Simulation summary

Calculations on TiZn2Si (space group P4/mmm) (-1% biaxial strain in the (001) plane) with SOGGA (remark: without LO-TO splitting) yield a top zone-centre optical mode of 368 1/cm. With r²SCAN, we obtain for orthorhombic IST (In₃SbTe₂) (space group Immm) (P = 1 GPa) (remark: without LO-TO splitting) a top zone-centre optical mode of 131 1/cm. With PBEsol, we obtain for CaPdRhP2 (space group I-4m2) (remark: without LO-TO splitting) a top zone-centre optical mode of 445 1/cm. With r²SCAN, we obtain for rhombohedral CdHgZn₅S₇ (space group R3m) (remark: without LO-TO splitting) a top zone-centre optical mode of 345 1/cm. With HSE06, we obtain for tetragonal ZrPd₂Au (space group I4/mmm) (P = 5 GPa) (remark: without LO-TO splitting) a top zone-centre optical mode of 187 1/cm. With PBEsol, we obtain for monoclinic Cs₂K₂Cd₄AsP₃ (space group Cm) (P = 2 GPa) (remark: without LO-TO splitting) a top zone-centre optical mode of 315 1/cm. Calculations on orthorhombic CrMo₂Ru₆Si₃ (space group Immm) with r²SCAN (remark: doubtful: it relaxed to a cell whose proportions differ from the given one's by over 8%; without LO-TO splitting) yield a top zone-centre optical mode of 307 1/cm. Calculations on cubic Ta₃Ir (space group Pm3̄n) with BEEF-vdW (remark: without LO-TO splitting) yield a top zone-centre optical mode of 272 1/cm. Calculations on monoclinic SnCd₃STe₃ (space group Pm) with PBEsol (remark: without LO-TO splitting) yield a top zone-centre optical mode of 189 1/cm. Calculations on orthorhombic ZrMoS₄ (space group Pmmn) with optB88-vdW (remark: without LO-TO splitting) yield a top zone-centre optical mode of 379 1/cm. With PBEsol, we obtain for tetragonal RbLi₂TeF (space group P4/mmm) (remark: without LO-TO splitting) a top zone-centre optical mode of 346 1/cm. With PET-MAD-S 1.6 (machine-learned potential), we obtain for orthorhombic copper indium telluride (CuInTe₂) (space group Pmn2₁) (remark: without LO-TO splitting) a top zone-centre optical mode of 186 1/cm. Calculations on tetragonal HfLu₂Au (space group P4/mmm) with HISS (remark: without LO-TO splitting) yield a top zone-centre optical mode of 109 1/cm. Calculations on tetragonal Ta₂Hf₅ (space group I4/mmm) with PBEsol (remark: without LO-TO splitting) yield a top zone-centre optical mode of 159 1/cm. With BEEF-vdW, we obtain for hexagonal Ca₃Ag (space group P6̄m2) (remark: without LO-TO splitting) a top zone-centre optical mode of 153 1/cm. Calculations on orthorhombic NbMo₅ (space group Cmmm) with r²SCAN (remark: without LO-TO splitting) yield a top zone-centre optical mode of 270 1/cm. With r2SCAN+D3(BJ), we obtain for monoclinic In₃GaTe₂SeS (space group Cm) (shear strain of +4.5% between the [001] and [010] directions) (remark: without LO-TO splitting) a top zone-centre optical mode of 287 1/cm. With PBEsol, we obtain for Ga2AlAsSb2 (space group I-4m2) (-3% uniaxial strain along [110], other dimensions held) (remark: without LO-TO splitting) a top zone-centre optical mode of 289 1/cm. With PBEsol, we obtain for monoclinic AuAsTe₄ (space group C2/m) (remark: without LO-TO splitting) a top zone-centre optical mode of 158 1/cm. With PBEsol, we obtain for A15 trichromium silicide ((001) biaxial strain, ε = -1.2%) (remark: without LO-TO splitting) a top zone-centre optical mode of 447 1/cm. With r²SCAN, we obtain for rhombohedral KNbO3 (space group R3m) (-1.5% uniaxial strain along [1-100]) (remark: without LO-TO splitting) a top zone-centre optical mode of 605 1/cm. Experiment gives unstrained KNbO3 (R3m) a highest zone-centre phonon of 600 cm⁻¹ (A1(TO) frequency). Calculations on monoclinic BiTeSe (space group C2/m) with PBEsol (remark: without LO-TO splitting) yield a top zone-centre optical mode of 174 1/cm. With LDA, we obtain for LuZr3N4 (space group Pm-3m) (remark: without LO-TO splitting) a top zone-centre optical mode of 537 1/cm. With HSE06, we obtain for rhombohedral PbBi₂ZrO₆ (space group R3) (remark: without LO-TO splitting) a top zone-centre optical mode of 619 1/cm. With r²SCAN, we obtain for tetragonal Ti₂Co₃NiAl₆ (space group I4mm) (P = 1.5 GPa) (remark: without LO-TO splitting) a top zone-centre optical mode of 395 1/cm. With SevenNet-0 (machine-learned potential), we obtain for L21 MnRh₂Sn (remark: without LO-TO splitting) a top zone-centre optical mode of 171 1/cm. Calculations on tetragonal LaCo₂B₂ (space group I4/mmm) ((001) biaxial strain, ε = -1%) with PBEsol (remark: without LO-TO splitting) yield a top zone-centre optical mode of 625 1/cm. With PET-OMat-S (machine-learned potential), we obtain for orthorhombic Ba₂Ni₃Ga (space group Pmm2) (remark: without LO-TO splitting) a top zone-centre optical mode of 221 1/cm. With PBEsol, we obtain for Pt7Ag (space group Fm-3m) (on the lattice of Pt7Ni) (remark: without LO-TO splitting) a top zone-centre optical mode of 238 1/cm. With r²SCAN, we obtain for KTaO3 (space group Pm-3m) (remark: without LO-TO splitting) a top zone-centre optical mode of 531 1/cm. Measurements on it find a highest zone-centre phonon of 838 cm⁻¹ (cubic perovskite, 232 K, infrared reflectance). Calculations on Cs2K2ZnBi2 (space group R-3m) with SOGGA (remark: without LO-TO splitting) yield a top zone-centre optical mode of 249 1/cm. With MACE-MPA-0+D3(BJ) (machine-learned potential), we obtain for triclinic AlSeCl₇ (space group P1) (remark: without LO-TO splitting) a top zone-centre optical mode of 486 1/cm.